crystal & symmetry & system & theory & remark & result & measured \\
\hline
KPH & No. 1 & - & PBEsol & - & maximum first-shell K–neighbour separation r$_{max}$ 2.703 angstrom & - \\
Cu$_{4}$V$_{3}$Ta & No. 25 & - & PET-OMat-S (machine-learned potential) & without LO-TO splitting & highest phonon wavenumber at q = 0 (without LO–TO splitting) 278 cm⁻¹ & - \\
NiKO$_{6}$I & No. 149 & - & PBEsol+DMFT & - & maximum dynamically screened moment of a d shell in the paramagnetic state 0.054 μB; maximum equal-time d-shell moment 1.176 μB & - \\
Ni$_{4}$PtFe & No. 12 & - & EAM (force field) & without LO-TO splitting & highest phonon wavenumber at q = 0 (without LO–TO splitting) 301 cm⁻¹ & - \\
Pt4Ni3Sn & I4/mmm & spins alternating (100) planes & HSE06 & - & magnetic moment 0.0 μB/atom & - \\
GaBaBO$_{4}$ & No. 62 & at the lattice parameters of PbGaBO$_{4}$ & r2SCAN & - & computed minimum direct band gap 4.200 eV & - \\
H$_{2}$Ca$_{2}$O$_{3}$ & No. 164 & -0.8% uniaxial strain parallel to [11$\bar{2}$0] & rev-vdW-DF2 & - & 50th-percentile optical transition energy 9.515 eV; strain energy 0.349 meV/atom; σ$_{uniaxial}$ (tensile > 0) -0.912 GPa & - \\
In$_{2}$Ir$_{3}$Sr & No. 191 & - & SCAN+rVV10 & - & DOS within ~0.2 eV of E$_{F}$ 0.627 states/eV per atom & - \\
SnCaSr$_{2}$O & No. 123 & - & r2SCAN & - & computed bandgap 0.0 eV & - \\
MnLaSiN & No. 129 & -3.6% uniaxial strain parallel to [001] & PBEsol+DMFT & - & maximum dynamically screened moment of a d shell in the paramagnetic state 1.442 μB; maximum equal-time d-shell moment 2.338 μB; m*/m$_{band}$ 3.677 & - \\
Si$_{9}$C$_{7}$ & No. 156 & at p = 2 GPa & HSE06 & - & DOS within ~0.4 eV of E$_{F}$ 0.153 states/eV per atom & - \\
CoZnK$_{2}$H$_{6}$ & No. 164 & - & PBEsol & - & min. optical phonon freq. at Γ (imag. as negative) 89.62 cm⁻¹ & - \\
ordered In$_{0.5}$Al$_{0.5}$Ni & No. 123 & - & r2SCAN & doubtful & unit-cell edge length c 6.265 angstrom & - \\
Ge5Se4Te & I4/mmm & - & HSE06 & - & computed bandgap 0.2 eV & - \\
TaZrSr$_{2}$O$_{6}$ & No. 225 & - & HSEsol+SOC & - & cell volume per atom 13 Å³/atom & - \\
Ga3Al2N4P & R3m & at 6 GPa & PBEsol & - & DOS within ~0.2 eV of E$_{F}$ 0.097 states/eV per atom & - \\
Ga$_{5}$FeNi$_{4}$ & No. 123 & - & PET-OMat-S (machine-learned potential) & - & min. optical phonon freq. at Γ (imag. as negative) 65.97 cm⁻¹ & - \\
ordered Cs$_{0.25}$Rb$_{0.75}$GdS$_{2}$ & No. 166 & - & HSE12 & - & C33 78.74 GPa; C44 24.26 GPa; largest local spin magnetic moment μ$_{spin}$ 7.026 μB; isotropic Poisson ratio (VRH) 0.246; isotropic aggregate V$_{P}$ 4.148 km/s; transverse elastic wave velocity in the polycrystal 2.409 km/s & - \\
ordered GaTe$_{0.5}$Se$_{0.5}$ & No. 156 & ordering with P3m1 symmetry, 0% of pairs unlike & r2SCANh & - & computed bandgap 1.4 eV & GaTe0.5Se0.5 (alloy, monoclinic, C2/m): band gap = 1.8 eV (nanostructure, photoluminescence) \\
triiron tetraoxide & No. 63 & at p = 5 GPa & r2SCAN & not the ground state & cell volume per atom 10 Å³/atom & Fe3O4 (Fd-3m) at ambient pressure: volume = 10.57 Å³/atom (diffraction) \\
molybdenum(III) chloride & No. 221 & - & r2SCAN & - & DOS within ~0.2 eV of E$_{F}$ 1.187 states/eV per atom; ⟨v$_{F}$⟩ 3.562 10⁵ m/s & - \\
rhenium(IV) chloride & No. 65 & - & r2SCAN+rVV10 & doubtful: it relaxed to a cell whose proportions differ from the given one's by over 8% & largest local spin magnetic moment μ$_{spin}$ 2.248 μB & - \\
NiCuO$_{2}$ & No. 47 & uniaxial ε_[010] = +1%, ε$_{⊥}$ = 0 & r2SCAN & - & ⟨d$_{NN}$⟩ 1.894 angstrom; shortest Ni–neighbor distance in the first coordination shell 1.865 angstrom; maximum first-shell Ni–neighbour separation r$_{max}$ 1.893 angstrom & - \\
ordered Cd$_{0.875}$Hg$_{0.125}$Se$_{0.125}$Te$_{0.875}$ & No. 160 & - & SevenNet-0 (machine-learned potential) & - & B$_{0}$ 35 GPa & - \\
PbSr$_{4}$S$_{5}$ & No. 139 & - & PBEsol & - & m$_{e}$* 0.21 m₀ & - \\
Re2GaC & P63/mmc & - & r2SCAN & - & cell volume per atom 12 Å³/atom & - \\
Cu3AuSn6 & R-3m & - & r2SCAN+rVV10 & - & E$_{f}$ 0.0 eV atom⁻¹ & - \\
Zn$_{2}$Cd$_{5}$S$_{6}$Se & No. 160 & - & vdW-DF & - & computed bandgap 1.4 eV & - \\
platinum & No. 166 & +2% biaxial strain parallel to (0001), zero out-of-plane strain & TM & - & computed bandgap 0.0 eV & unstrained Pt (Fm-3m): band gap = 0 eV (a metal, no gap) \\
Lu$_{2}$S$_{2}$Te & No. 71 & - & PET-OMat-S (machine-learned potential) & - & E$_{f}$ -1.8 eV atom⁻¹ & - \\
IrMnHfGe & No. 216 & - & vdW-DF3-opt1 & - & cell volume per atom 15 Å³/atom & - \\
ordered GaSe$_{0.5}$S$_{0.5}$ & No. 160 & ordering with R3m symmetry, 50% of pairs unlike & rev-vdW-DF2 & - & E − E(P2/m ordering) 2.153 meV/atom & - \\